According to MS-PBEl, KN3 (space group R-3m, #166) has a volume of 22 Å³/atom. In the lab, KN3 (I4/mcm) shows a volume of 16.62 Å³/atom (diffraction).
At the HSE06 level, YTiAl (space group P4/nmm) shows a volume of 23 Å³/atom.
According to MACE-MPA-0 (machine-learned potential), δ-Al3Ni2 has a volume of 14 Å³/atom.
At the r2SCAN level, Mg5ZnO6 (space group P-4m2, #115) (at 3 GPa) shows a volume of 14 Å³/atom.
At the PBEsol level, Ti7NbC4 (space group R3m) shows a volume of 13 Å³/atom.
According to mBEEF, SrPtCu (space group P-6m2, #187) has a volume of 23 Å³/atom.
According to HSE06, Ba2IrCu (space group R3m, #160) has a volume of 36 Å³/atom.
According to r2SCAN, BaIn2Te4 (space group Cccm) has a volume of 39 Å³/atom.
According to r2SCAN, cubic TiAl3 (under uniaxial strain of -0.5% in the [110] direction) has a volume of 15 Å³/atom.
According to AM05, VPd (space group Pmma, #51) (under uniaxial strain of +1.5% in the [100] direction) has a volume of 14 Å³/atom.
At the HSE06+D3(BJ) level, CuSe (space group Pmmn, #59) shows a volume of 17 Å³/atom. When CuSe (P63/mmc) is measured, the volume is 19.31 Å³/atom (diffraction).
At the PBEsol level, Ge5Se6 (space group C2/m) shows a volume of 22 Å³/atom.
At the HSE06 level, ScPt2Cd (space group Fmmm) shows a volume of 17 Å³/atom.
At the BEEF-vdW level, BeSe (space group P42/mnm, #136) shows a volume of 18 Å³/atom.
According to SCAN, InAlSn2 (space group P4/mmm, #123) has a volume of 25 Å³/atom.
At the r2SCAN+SOC level, fluorite-type AuIn2 shows a volume of 23 Å³/atom. Measurements on it find a volume of 22.91 Å³/atom (diffraction).
At the r2SCAN+D3(BJ) level, monoclinic Cu2GeS3 (space group Cc, #9) (under uniaxial strain of -0.8% in the [001] direction) shows a volume of 18 Å³/atom.
According to PET-MAD-S 1.6 (machine-learned potential), ScSeF (space group P4/nmm) has a volume of 15 Å³/atom.
According to r2SCAN, Ga2Al3N3P2 (space group R3m) (at 5 GPa) has a volume of 14 Å³/atom.
At the r2SCAN level, Sr3Sc2O6 (space group I4/mmm, #139) (ε_biax = +2.4% in the (001) plane) shows a volume of 16 Å³/atom.
According to HSE06, VNi3Se4 (space group P-43m, #215) has a volume of 20 Å³/atom.
At the LDA level, In3AlSb4 (space group P3m1, #156) shows a volume of 32 Å³/atom.
According to r2SCAN, KZrPO5 (space group C2/c) has a volume of 14 Å³/atom.
According to PET-MAD-S 1.6 (machine-learned potential), Cd3Al3SbAs2Se3 (space group Cm, #8) has a volume of 27 Å³/atom.
According to PBEsol, LiInS2 (space group I4/mcm) has a volume of 20 Å³/atom. Measurements on LiInS2 (Pna21) find a volume of 22.43 Å³/atom (diffraction).
According to r2SCAN, Si5C3 (space group I-42m, #121) (under uniaxial strain of +3% in the [001] direction) has a volume of 13 Å³/atom.
At the r2SCAN level, HgMnSSe (space group Cm, #8) (remark: not the ground state) shows a volume of 26 Å³/atom.
At the r2SCAN level, Mg2Zn3O5 (space group I-4m2) (-1% biaxial strain in the (001) plane) shows a volume of 12 Å³/atom.
According to PBEsol, WRu2Ni (space group P4/mmm, #123) has a volume of 13 Å³/atom.
At the r2SCAN+D3(BJ) level, W2VS5Te (space group Cm) shows a volume of 19 Å³/atom.
At the HSE06 level, LaIrSi3 (space group I4mm, #107) shows a volume of 18 Å³/atom. In the lab, LaIrSi3 (I4mm) shows a volume of 17.99 Å³/atom (diffraction).
According to HSE06, HgGa4Sb4S (space group R3m, #160) has a volume of 28 Å³/atom.